DFT results

Experimentally, Ag2F (P-3m1) has a band gap of 0 eV (a metal, no gap). We ran GGA-PBEsol on anti-CdI2-type disilver monofluoride and found that its theoretical band gap is 0.00 eV.
We ran r2SCAN+rVV10 on WMo3O12 in Pm (+0.5% biaxial strain in the (001) plane) and found that its theoretical band gap is 1.78 eV.
When Ge5S8Se2 in P-3m1, trigonal is calculated with GGA-PBEsol, the theoretical band gap is 0.00 eV.
When Ga0.5In0.5As (alloy, F-43m) is measured, the band gap is 0.72 eV (polycrystal, 300 K, direct, n = 5e16 to 2.5e18 cm-3, photoconductivity). When CuPt-type InGaAs2 (+0.5% biaxial strain in the (0001) plane) is calculated with HSE, the theoretical band gap is 0.20 eV.
We ran GGA-PBE on HfZrSi2O8 in P2, monoclinic and found that its theoretical band gap is 3.67 eV.
We ran PBEsol0 on LuScAl2O6 in I-42m (on the lattice of LaScAl2O6) and found that its theoretical band gap is 5.29 eV.
We ran PBE+D3(BJ) on ZnSnPAs in I212121 and found that its theoretical band gap is 0.17 eV.
We ran HSE on ZnGeO2 in P4/nmm and found that its theoretical band gap is 0.00 eV.
When AgLiSO4 in P63 is calculated with HSE06@PBE, the theoretical band gap is 4.52 eV.
When HgGeMgO3 in Pmm2, orthorhombic (at 12 GPa) is calculated with AM05, the theoretical band gap is 0.00 eV.
We ran GW (G0W0@LDA) on CsRbCl2 in P4/mmm, tetragonal (+2% biaxial strain in the (001) plane) and found that its theoretical band gap is 7.21 eV.
When MoNi2Sn in Fm-3m (+1% biaxial strain in the (001) plane) is calculated with GGA-PBEsol, the theoretical band gap is 0.00 eV.
Measurements on unstrained GaAs0.4P0.6 (alloy, F-43m) find a band gap of 2.1 eV (300 K). When Ga5P3As2 in R3m, rhombohedral (-1.2% biaxial strain in the (0001) plane) is calculated with GGA-PBE, the theoretical band gap is 0.94 eV.
We ran HSE on β-LaSc3B4O12 in R32, rhombohedral and found that its theoretical band gap is 6.38 eV.
When Sc2AlN3 in I4/mmm, tetragonal (+1% uniaxial strain along [110]) is calculated with r2SCAN0, the theoretical band gap is 2.39 eV.
When MgZn3F8 in Immm, orthorhombic is calculated with HSE, the theoretical band gap is 6.43 eV.
We ran optB88-vdW on CaRh2O4 in Fd-3m (+4.5% uniaxial strain along [111]) and found that its theoretical band gap is 1.12 eV.
Experimentally, TlInS2 (C2/c) has a band gap of 2.2 eV (indirect). We ran WC on thallium indium sulfide-III (remark: doubtful: the gap is so narrow that the bands may be crossed or inverted) and found that its theoretical band gap is 0.09 eV.
Experimentally, unstrained ZrTiO4 (alloy, Pbcn) has a band gap of 3.65 eV (diffuse reflectance at room temperature). When zirconium titanate in Cm, monoclinic (+2.4% biaxial strain in the (010) plane) is calculated with PW91, the theoretical band gap is 2.91 eV.
We ran WC on Ge2Ga2Te5 in P-3m1, trigonal (+2.4% biaxial strain in the (0001) plane) and found that its theoretical band gap is 0.00 eV.
We ran GGA-PBE on cesium strontium bromide in P1, triclinic (at 2 GPa) and found that its theoretical band gap is 4.40 eV.
When unstrained ZrO2 (tetragonal, P42/nmc) is measured, the band gap is 5.8 eV. When tetragonal zirconium(IV) oxide (+3% biaxial strain in the (001) plane, other dimensions held) is calculated with mBJ, the theoretical band gap is 4.49 eV.
When CuGaBr4 in C2/m, monoclinic is calculated with GGA-PBE, the theoretical band gap is 0.36 eV.
We ran HSE06@PBE on antifluorite dipotassium selenide in Fm-3m, cubic (-1.5% biaxial strain in the (001) plane) and found that its theoretical band gap is 3.04 eV.